DFT results

Crystal & Space group & System & Method & Remark & Result & expt. \\
\hline
Mn2CoIn & P4mm & - & AM05 & doubtful & formation enthalpy 0.21 eV atom⁻¹ & - \\
HfAuAl & F$\bar{4}$3m, #216 & - & DFT (LDA) & - & atomic volume 19.6 Å³/atom & - \\
Hf$_2$Ge & I4/mcm, #140 & (001)-plane biaxial strain: -1% & DFT-HSE06 & - & calculated band gap 0.00 eV & unstrained Hf2Ge (I4/mcm): band gap 0 eV (metallic, no gap) \\
Hg$_3$Al$_3$S$_3$IBr$_2$ & P31m, #157 & - & SOGGA & - & m$_e$* 0.25 mₑ & - \\
GaTaO$_4$ & Cmmm, #65 & - & DFT-PBEsol & - & polycrystalline transverse sound velocity 3.546 km s⁻¹; elastic Debye temperature θ$_D$ 532.0 K & - \\
ZnGeN2 & I-42d & -1% biaxial strain in the (001) plane & PBE0 & - & calculated lowest direct bandgap 3.764 eV & unstrained ZnGeN2 (Pna21): band gap 3.4 eV (photoluminescence) \\
Ti$_3$TaC & Pm$\bar{3}$m, #221 & - & N12 & - & ν$_{VRH}$ 0.310; polycrystalline P-wave velocity 6.042 km s⁻¹; polycrystalline transverse sound velocity 3.173 km s⁻¹; elastic Debye temperature θ$_D$ 433.4 K & - \\
Li2RbPSeS3 & Cm & - & DFT-HSE06 & - & calculated band gap 3.26 eV & - \\
ordered ZnS$_{0.2}$Se$_{0.8}$ & I$\bar{4}$, #82 & - & Stillinger-Weber (force field) & - & elastic tensor component C$_{44}$ 34.85 GPa; ν$_{VRH}$ 0.316; polycrystalline P-wave velocity 4.730 km s⁻¹; polycrystalline transverse sound velocity 2.453 km s⁻¹; elastic Debye temperature θ$_D$ 290.8 K & - \\
Al$_8$P$_3$As$_4$Sb & Pm, #6 & - & DFT-PBEsol & - & atomic volume 22.6 Å³/atom & - \\
YMoGe & P4/nmm & - & DFT-HSE06 & - & calculated band gap 0.00 eV & - \\
Cd5HgSe6 & P3m1 & - & DFT-HSE06 & doubtful: it includes the strain energy of another functional's geometry & formation enthalpy -0.69 eV atom⁻¹ & - \\
ordered Ga$_{0.5}$Al$_{0.5}$N & P4/nmm, #129 & sheared by +3% between the [110] and [001] axes & DFT-PBEsol & - & calculated lowest direct bandgap 2.057 eV & - \\
YZn3Ni2 & Cmmm & - & DFT-HSE06 & without LO-TO splitting & highest-frequency Γ mode without LO–TO splitting 264 1/cm & - \\
AuSb & P2$_1$/m, #11 & - & DFT-PBEsol & without LO-TO splitting & highest-frequency Γ mode without LO–TO splitting 138 1/cm & - \\
ordered GaAs$_{0.2}$Sb$_{0.8}$ & I$\bar{4}$m2, #119 & - & PET-OMAD-S (machine-learned potential) & without LO-TO splitting & highest-frequency Γ mode without LO–TO splitting 236 1/cm & - \\